PBEsol run on monoclinic Ca2Br3Cl in Pm, monoclinic finished: incompressibility = 22 GPa
MACE-MPA-0+D3(BJ) (machine-learned potential) run on monoclinic ZrSn3S8 in P2/m, monoclinic finished: incompressibility = 46 GPa
MACE-MPA-0 (machine-learned potential) run on tetragonal Mg2SnSiN4 in I-4, tetragonal finished: incompressibility = 140 GPa
MACE-MPA-0 (machine-learned potential) run on cubic Yb4SO3 in Pm-3m, cubic finished: incompressibility = 102 GPa
MACE-MPA-0 (machine-learned potential) run on RbZrFeAs2 in I-4m2 (remark: doubtful: it relaxed to a cell whose proportions differ from the given one's by over 8%) finished: incompressibility = 28 GPa
PBE run on LaSnPb2 in P4/mmm finished: incompressibility = 50 GPa
SevenNet-l3i5 (machine-learned potential) run on trigonal MgCdZnO3 in P-3m1, trigonal finished: incompressibility = 151 GPa
PBEsol run on cubic perovskite SrNbO3 in Pm-3m, cubic finished: incompressibility = 190 GPa
PBE run on cubic SrCaTi2O6 in Fm-3m, cubic finished: incompressibility = 174 GPa
PBEsol run on rhombohedral Ge4TeSe3 in R3m, rhombohedral finished: incompressibility = 45 GPa; vs expt.: Ge4TeSe3 (alloy, P63mc): bulk modulus = 20 GPa (synchrotron powder XRD in a diamond anvil cell)
PBE run on cubic ZrOTe in P213, cubic finished: incompressibility = 110 GPa
r2SCAN run on cubic La4Pt4Bi3Sb in P-43m, cubic finished: incompressibility = 86 GPa